{"formula": "MnSe", "sg": "I-4m2", "experiment": "MnSe (P63mc): volume 24.70 Å³/atom (diffraction)", "xc": "DFT-PBEsol", "V/N [Å^3/atom]": 23}
{"formula": "hexagonal antimony(III) iodide", "sg": "P63, hexagonal", "case": "-1.2% uniaxial strain parallel to [11-20]", "experiment": "unstrained SbI3 (R-3): volume 42.20 Å³/atom (diffraction)", "xc": "DFT (LDA)", "remark": "doubtful", "V/N [Å^3/atom]": 38}